ZrNi<sub>2</sub>Si<sub>2</sub> (I4/mmm, no. 139), -2% biaxial strain in the (100) plane; r2SCAN meta-GGA; cell parameter along the c axis 9.449 angstrom; ρ<sub>calc</sub> 6.632 g/cc; average nearest-neighbor distance 2.356 angstrom; shortest Si nearest-neighbour distance 2.223 angstrom; distance from Si to its farthest first-shell neighbor 2.294 angstrom; out-of-plane strain ε<sub>⊥</sub> for the (100) orientation 1.793 % [observed: unstrained ZrNi2Si2 (I4/mmm): a = 3.75, c = 9.68 Å (diffraction)]
BaPdF<sub>5</sub> (Immm, no. 71); r2SCAN meta-GGA (remark: doubtful); cell parameter along the c axis 8.933 angstrom; average nearest-neighbor distance at the 6-coordinate Ba site 2.577 angstrom
NaZn<sub>4</sub>As<sub>3</sub> (R-3m, no. 166), -0.8% uniaxial strain along [11-20]; HSE06 hybrid DFT; cell parameter along the c axis 33.01 angstrom; ρ<sub>calc</sub> 5.159 g/cc; average nearest-neighbor distance 2.551 angstrom; shortest Zn nearest-neighbour distance 2.445 angstrom; distance from Zn to its farthest first-shell neighbor 2.634 angstrom; mean transverse normal strain 0.197 % [observed: unstrained NaZn4As3 (R-3m): a = 4.169, c = 32.86 Å (200 K, diffraction)]
Fe<sub>3</sub>B (I-42m, no. 121), -1.2% biaxial strain in the (100) plane; GGA-PBEsol; cell parameter along the c axis 4.095 angstrom; ρ<sub>calc</sub> 8.154 g/cc; average nearest-neighbor distance 2.101 angstrom; shortest Fe nearest-neighbour distance 2.085 angstrom; distance from Fe to its farthest first-shell neighbor 2.778 angstrom; out-of-plane strain ε<sub>⊥</sub> for the (100) orientation 1.080 % [observed: unstrained Fe3B (tetragonal, I-4): density 7.3 g/cm³]
BaCuSb (P63/mmc), +0.5% biaxial strain in the (10-10) plane; GGA-PBEsol; cell parameter along the c axis 9.457 angstrom; ρ<sub>calc</sub> 6.324 g/cc; average nearest-neighbor distance 2.919 angstrom; shortest Sb nearest-neighbour distance 2.620 angstrom; distance from Sb to its farthest first-shell neighbor 2.629 angstrom; out-of-plane strain ε<sub>⊥</sub> for the (10-10) orientation -0.356 % [observed: unstrained BaCuSb (BeZrSi type, P63/mmc): a = 4.614, c = 9.412 Å]
Ta5CN4 (R-3m); r2SCAN meta-GGA (remark: doubtful: two programs disagree under PBEsol); cell parameter along the c axis 38.23 angstrom
Ti<sub>3</sub>Pd<sub>5</sub> (P4/mmm, no. 123), -1.2% uniaxial strain along [100]; r2SCAN meta-GGA; cell parameter along the c axis 11.47 angstrom; ρ<sub>calc</sub> 9.148 g/cc; average nearest-neighbor distance 2.658 angstrom; shortest Pd nearest-neighbour distance 2.606 angstrom; distance from Pd to its farthest first-shell neighbor 3.306 angstrom; mean transverse normal strain 0.537 % [observed: unstrained Ti3Pd5 (tetragonal tP8, P4/mmm): a = 3.263, c = 11.436 Å]
scheelite-type YVO<sub>4</sub>, +1.2% biaxial strain in the (100) plane; HSE06 hybrid DFT; cell parameter along the c axis 11.34 angstrom; ρ<sub>calc</sub> 4.739 g/cc; average nearest-neighbor distance 1.820 angstrom; shortest Y nearest-neighbour distance 2.353 angstrom; distance from Y to its farthest first-shell neighbor 2.417 angstrom; out-of-plane strain ε<sub>⊥</sub> for the (100) orientation -1.117 % [observed: unstrained YVO4 (I41/a): a = 5.032, c = 11.233 Å (powder, synchrotron X-ray diffraction); unstrained YVO4 (I41/amd): density 4.23 g/cm³ (single crystal, 300 K)]
Pb3Cd2S5 (I4/mmm), -1.5% biaxial strain in the (100) plane; HSE06 hybrid DFT; cell parameter along the c axis 27.90 angstrom; ρ<sub>calc</sub> 7.004 g/cc; average nearest-neighbor distance 2.686 angstrom; shortest Cd nearest-neighbour distance 2.542 angstrom; distance from Cd to its farthest first-shell neighbor 2.927 angstrom; out-of-plane strain ε<sub>⊥</sub> for the (100) orientation 1.313 %
Mg2PdAl (P4/mmm), -1.2% uniaxial strain along [100]; r2SCAN meta-GGA; cell parameter along the c axis 4.111 angstrom; ρ<sub>calc</sub> 4.504 g/cc; average nearest-neighbor distance 2.857 angstrom; shortest Pd nearest-neighbour distance 2.857 angstrom; distance from Pd to its farthest first-shell neighbor 2.894 angstrom; mean transverse normal strain 0.509 %
Ag<sub>7</sub>Zr<sub>6</sub>F<sub>31</sub> (R-3, no. 148), -1% uniaxial strain along [11-20]; HSE06 hybrid DFT; cell parameter along the c axis 9.939 angstrom; ρ<sub>calc</sub> 5.590 g/cc; average nearest-neighbor distance 2.169 angstrom; shortest Ag nearest-neighbour distance 2.463 angstrom; distance from Ag to its farthest first-shell neighbor 3.177 angstrom; mean transverse normal strain 0.375 % [observed: unstrained Ag7Zr6F31 (R-3): a = 14.009, c = 9.79 Å (diffraction)]
hexagonal close-packed Ar; HSE06+D3 (remark: doubtful: two programs disagree under rVV10); cell parameter along the c axis 6.416 angstrom [observed: a = 3.76, c = 6.141 Å (β (hcp, Mg type))]
Co<sub>4</sub>Rh<sub>5</sub>Zn (P4/mmm, no. 123), +2% uniaxial strain along [100]; GGA-PBEsol; cell parameter along the c axis 17.51 angstrom; ρ<sub>calc</sub> 10.92 g/cc; average nearest-neighbor distance 2.546 angstrom; shortest Co nearest-neighbour distance 2.520 angstrom; distance from Co to its farthest first-shell neighbor 2.686 angstrom; mean transverse normal strain -0.510 %
RbAmO<sub>2</sub>F<sub>2</sub> (R-3m, no. 166), +1.5% biaxial strain in the (11-20) plane; GGA-PBEsol; cell parameter along the c axis 20.08 angstrom; ρ<sub>calc</sub> 6.362 g/cc; average nearest-neighbor distance 2.208 angstrom; shortest Rb nearest-neighbour distance 2.873 angstrom; distance from Rb to its farthest first-shell neighbor 3.104 angstrom; out-of-plane strain ε<sub>⊥</sub> for the (11-20) orientation -1.219 %
delafossite LaCuO<sub>2</sub>, -1.6% biaxial strain in the (10-10) plane; HSE06 hybrid DFT; cell parameter along the c axis 16.76 angstrom; ρ<sub>calc</sub> 5.483 g/cc; average nearest-neighbor distance 1.949 angstrom; shortest La nearest-neighbour distance 2.418 angstrom; distance from La to its farthest first-shell neighbor 2.448 angstrom; out-of-plane strain ε<sub>⊥</sub> for the (10-10) orientation 1.403 % [observed: unstrained LaCuO2 (delafossite, R-3m): a = 3.833, c = 17.092 Å]
V<sub>5</sub>S<sub>4</sub> (I4/m, no. 87), -1.2% biaxial strain in the (100) plane; r2SCAN meta-GGA; cell parameter along the c axis 3.130 angstrom; ρ<sub>calc</sub> 5.099 g/cc; average nearest-neighbor distance 2.333 angstrom; shortest V nearest-neighbour distance 2.304 angstrom; distance from V to its farthest first-shell neighbor 2.610 angstrom; out-of-plane strain ε<sub>⊥</sub> for the (100) orientation 1.022 % [observed: unstrained V5S4 (I4/m): a = 8.988, c = 3.224 Å (diffraction)]
Pb<sub>3</sub>SnSeTe<sub>2</sub>S (Pmm2, no. 25), -0.8% biaxial strain in the (001) plane; HSE06 hybrid DFT (remark: doubtful: the cell may not be fully relaxed); cell parameter along the c axis 8.903 angstrom; ρ<sub>calc</sub> 7.547 g/cc; average nearest-neighbor distance 3.032 angstrom; shortest Se nearest-neighbour distance 2.978 angstrom; distance from Se to its farthest first-shell neighbor 3.133 angstrom; out-of-plane strain ε<sub>⊥</sub> for the (001) orientation 0.196 %
Ba<sub>3</sub>Ni<sub>2</sub>O<sub>6</sub> (I4/mmm, no. 139), -2.4% biaxial strain in the (100) plane; r2SCAN meta-GGA; cell parameter along the c axis 21.06 angstrom; ρ<sub>calc</sub> 6.474 g/cc; average nearest-neighbor distance 2.130 angstrom; shortest Ba nearest-neighbour distance 2.642 angstrom; distance from Ba to its farthest first-shell neighbor 2.827 angstrom; out-of-plane strain ε<sub>⊥</sub> for the (100) orientation 2.486 %
Co<sub>2</sub>Al<sub>5</sub> (P6<sub>3</sub>/mmc, no. 194), +0.8% biaxial strain in the (11-20) plane; r2SCAN meta-GGA; cell parameter along the c axis 7.571 angstrom; ρ<sub>calc</sub> 4.414 g/cc; average nearest-neighbor distance 2.369 angstrom; shortest Al nearest-neighbour distance 2.328 angstrom; distance from Al to its farthest first-shell neighbor 3.092 angstrom; out-of-plane strain ε<sub>⊥</sub> for the (11-20) orientation -0.508 % [observed: unstrained Co2Al5 (D8_11, P63/mmc): a = 7.656, c = 7.593 Å; unstrained Co2Al5 (P63/mmc): density 4.329 g/cm³ (X-ray)]
BaNiTe<sub>2</sub>O<sub>8</sub> (R-3, no. 148); r2SCAN meta-GGA (remark: doubtful: two programs disagree under PBEsol); cell parameter along the c axis 22.66 angstrom; average nearest-neighbor distance at the 4-coordinate Te site 1.834 angstrom
Al<sub>4</sub>SnGeTe<sub>2</sub> (I-4, no. 82), -1.2% uniaxial strain along [110]; HSE06 hybrid DFT; cell parameter along the c axis 12.33 angstrom; ρ<sub>calc</sub> 4.064 g/cc; average nearest-neighbor distance 2.553 angstrom; shortest Ge nearest-neighbour distance 2.462 angstrom; distance from Ge to its farthest first-shell neighbor 2.468 angstrom; mean transverse normal strain 0.285 %
rutile GeO2 (P42/mnm), +0.5% uniaxial strain along [100]; GGA-PBEsol; cell parameter along the c axis 2.885 angstrom; ρ<sub>calc</sub> 6.134 g/cc; average nearest-neighbor distance 1.885 angstrom; shortest O nearest-neighbour distance 1.885 angstrom; distance from O to its farthest first-shell neighbor 1.920 angstrom; mean transverse normal strain -0.163 % [observed: unstrained GeO2 (argutite (tetragonal), P42/mnm): a = 4.395, c = 2.852 Å; unstrained GeO2 (argutite, P42/mnm): density 6.28 g/cm³ (from X-ray cell)]
BaRuO<sub>3</sub> (P6<sub>3</sub>mc, no. 186), +3% biaxial strain in the (10-10) plane; r2SCAN meta-GGA; cell parameter along the c axis 5.227 angstrom; ρ<sub>calc</sub> 6.258 g/cc; average nearest-neighbor distance 2.148 angstrom; shortest O nearest-neighbour distance 1.995 angstrom; distance from O to its farthest first-shell neighbor 2.029 angstrom; out-of-plane strain ε<sub>⊥</sub> for the (10-10) orientation -1.515 %
C<sub>6</sub>H<sub>18</sub>Cr<sub>2</sub>N<sub>12</sub> (R-3, no. 148), -1.6% uniaxial strain along [1-100]; r²SCAN+rVV10; cell parameter along the c axis 10.80 angstrom; ρ<sub>calc</sub> 1.594 g/cc; average nearest-neighbor distance 1.121 angstrom; shortest C nearest-neighbour distance 1.163 angstrom; distance from C to its farthest first-shell neighbor 1.164 angstrom; mean transverse normal strain 0.455 %